Crystal	Space group	System	Method	Remark	Computed band gap [eV]	measured
GeC3O8	C2, monoclinic	uniaxial [100] strain of +1%	LDA	-	4.2	-
Mo2SSe3	P3m1	-	PBE+D3(BJ)	-	0.7	-
AgCuS	Cmcm, orthorhombic	uniaxial [100] strain of -2.4%	MS2	doubtful: the gap is so narrow that the bands may be crossed or inverted	0.1	unstrained AgCuS (room-temperature orthorhombic (beta), Cmc21): band gap = 0.9 eV (optical diffuse reflectance)
Ca2TeO5	C2/c, monoclinic	lattice fixed to that of Pb2TeO5	HSE06@PBE	-	3.7	-
NiVAs2	Pmn21, orthorhombic	under uniaxial strain of +1.6% in the [100] direction, other dimensions fixed	GGA-PBEsol	-	0.0	-
Sn2Sb2Se5	Cm, monoclinic	-	GGA-PBE	-	0.0	-
CaCdO2	P4/mmm, tetragonal	biaxial ε∥ = +2.4%, (001) plane	HSE06@PBE	-	1.5	unstrained Cd0.5Ca0.5O (alloy, Fm-3m): optical gap = 2.83 eV
cubic Rb2AgSbCl6	-	-	GGA-PBEsol	-	1.1	-